First-principles data

With DFT-PBE, we obtain for Al2InGaTe4 (I222) (remark: doubtful: the cell and its end members may not have kept one structure) a ΔE_mix vs. I-42m In3GaTe4 and I-42m Al3GaTe4 of -51.56 meV/atom.

With DFT-PBEsol, we obtain for the (11-20) surface of CdPbTe2 (R-3m, no. 166) (film thickness 8.7 Å) a conduction band minimum below the vacuum level of 4.2 eV.

With LAK, we obtain for Vac_N^{0} (site 2 of 2) in β-N4Sn3 (P6_3/m, no. 176) (supercell of 28 atoms) (remark: doubtful) a net spin magnetisation per cell of 0.481 μB and a maximum spin magnetic moment on a single atom of 0.125 μB.

Calculations on the (110) surface of NiPdSi2 (Pmm2, no. 25) (film thickness 6.8 Å) with r2SCAN+rVV10 yield a work function φ of 4.9 eV.

Calculations on Vac_Si^{0} (site 2 of 2) in ordered Ge0.5Si2.5N4 (I-4, no. 82) (supercell of 28 atoms) with PBE0 yield a calculated width of the largest electronic gap close to E_F of 2.381 eV, a calculated HOMO-LUMO gap of 2.123 eV, a net spin magnetisation per cell of 4 μB and a maximum spin magnetic moment on a single atom of 0.488 μB.

Calculations on tetragonal AgInS2 with DFT-PBE yield a heat of formation of -0.4 eV per atom.

With PBE0@PBE, we obtain for the (0001) surface of GaInO3 (R-3, no. 148) (film thickness 4.7 Å) a conduction band minimum below the vacuum level of 3.3 eV.

With MACE-MPA-0+D3(BJ) (machine-learned potential), we obtain for keatite (O2Si) (remark: doubtful: it relaxed to a cell whose proportions differ from the given one's by over 8%) a mean atomic volume of 13 Å^3/atom. In the lab, it shows a volume of 13.22 Å³/atom (293 K, diffraction).

Calculations on Ta substituting for Hf in HfO2 (P42/nmc) (1 in 8) with DFT-PBE yield a calculated width of the largest electronic gap close to E_F of 3.853 eV and a calculated HOMO-LUMO gap of 0.000 eV. In the lab, undoped HfO2 (phase not stated) shows a band gap of 5.8 eV (approximate value).

With r2SCAN+rVV10, we obtain for Pb substituting for In (site 1 of 2) in In2Ga3As5 (Cm) (1 in 6) a calculated HOMO-LUMO gap of 0.000 eV.

With DFT-PBEsol, we obtain for Ge_Si in AsNbSi (P4/nmm, no. 129) (substitution level 1/8) a density of electronic states g(E) within roughly 0.4 eV on either side of the Fermi level of 0.240 states/eV per atom.

With PBE+D3(BJ), we obtain for ordered TiS1.5Se0.5 (Cm, no. 8) a mean atomic volume of 19 Å^3/atom.

Calculations on GaIn4P2Sb3 (Cm, no. 8) with DFT-PBEsol yield a heat of formation of -0.1 eV per atom.

Calculations on the (100) surface of Ag3CsS2 (C2/m, no. 12) (film thickness 21.9 Å) with PBE+D4 (remark: doubtful: it includes the strain energy of another functional's geometry) yield a specific surface energy of 0.6 J/m2.

With MEAM (force field), we obtain for the (111) surface of L12 Fe3Pt (film thickness 4.3 Å) a specific surface energy of 2.3 J/m2.

With DFT-PBEsol, we obtain for a (101)-oriented film of Ga2S4Zn (slab thickness of about 9 Å, indexed in the ordered cell, S atoms nearest the surface replaced with Te) a calculated minimum direct energy gap of 1.522 eV.

Calculations on the (100) surface of IrMgMn2 (Ama2, no. 40) (film thickness 4.5 Å) with MACE-MPA-0 (machine-learned potential) (remark: not the ground state) yield a specific surface energy of 1.2 J/m2.

Calculations on a neutral Hf vacancy in HfWN2 (P-6m2) (36-atom cell) with DFT-PBE yield a density of electronic states g(E) within roughly 0.4 eV on either side of the Fermi level of 0.341 states/eV per atom.

With DFT-PBEsol, we obtain for the (001) surface of Al2CuPt (P2_1, no. 4) (film thickness 9.6 Å) a work function φ of 4.5 eV.

Calculations on the (10-10) surface of hexagonal-diamond Ge (P6_3/mmc, no. 194) (10.4 Å thick hydrogen-passivated film) with DFT-HSE06 yield a conduction band minimum below the vacuum level of 3.3 eV.

With DFT-PBE, we obtain for the (0001) surface of Cu3InO2 (R-3m, no. 166) (film thickness 13.1 Å) a valence band maximum below the vacuum level of 4.2 eV.

Calculations on Mn_Ta in AsSiTa (P4/nmm, no. 129) (substitution level 1/8) with DFT-r2SCAN yield a density of electronic states g(E) within roughly 0.4 eV on either side of the Fermi level of 0.231 states/eV per atom, a spin polarization around the Fermi energy of -3.26 %, a net spin magnetisation per cell of 2.792 μB and a maximum spin magnetic moment on a single atom of 3.177 μB.

Calculations on the (11-20) surface of 2H-CuO2Sc (film thickness 4.8 Å) with rigid-ion Morse (force field) yield a specific surface energy of 1.2 J/m2.

Calculations on a sheet of Janus PtSSe (P3m1) (2 layers) with optB88-vdW (remark: doubtful) yield a valence band maximum below the vacuum level of 5.9 eV.

Calculations on Vac_Se^{0} (site 2 of 2) in ordered GeS0.5Se1.5 (C2, no. 5) (supercell of 48 atoms) with DFT-r2SCAN yield a mean outward displacement of first-shell atoms from the defect site of -0.365 Å and a largest displacement of a host atom of 0.594 Å.

With PET-MAD-S 1.6 (machine-learned potential), we obtain for C5Hf5NZr (Cm, no. 8) a bulk modulus of 220 GPa.

With DFT-PBEsol, we obtain for the (11-20) surface of wurtzite InN (P63mc) (5.4 Å film) a conduction band minimum below the vacuum level of 4.9 eV. In the lab, InN (P63mc) shows an electron affinity of 5.8 eV (approximate value).

With DFT-r2SCAN, we obtain for Cl_C in CHf2N2Zr (P3m1, no. 156) (substitution level 1/4) a density of electronic states g(E) within roughly 0.4 eV on either side of the Fermi level of 0.277 states/eV per atom.

With DFT (LDA), we obtain for NiPt (R-3m, no. 166) a density of electronic states g(E) within roughly 0.2 eV on either side of the Fermi level of 1.585 states/eV per atom, an average electron speed at the Fermi level of 3.249 10⁵ m/s, a spin polarization around the Fermi energy of -53.48 % and a maximum spin magnetic moment on a single atom of 0.693 μB. Experiment gives Ni0.5Pt0.5 (alloy, Fm-3m) an ordered moment of 0.28 μB (for Ni, magnetic diffuse neutron scattering).

Calculations on a free-standing 2D crystal of ordered GaTe0.5Se0.5 (R3m, no. 160) (layer count 3) with vdW-DF2 yield a calculated E_gap of 0.5 eV. Experiment gives GaTe0.5Se0.5 (alloy, monoclinic, C2/m) a band gap of 1.8 eV (nanostructure, photoluminescence).

With DFT-PBEsol, we obtain for Na3SSe5Y3 (Cm, no. 8) a mean atomic volume of 24 Å^3/atom.

Calculations on FeO6PbSnTa (F-43m, no. 216) with DFT-PBEsol (remark: not the ground state) yield a heat of formation of -1.8 eV per atom.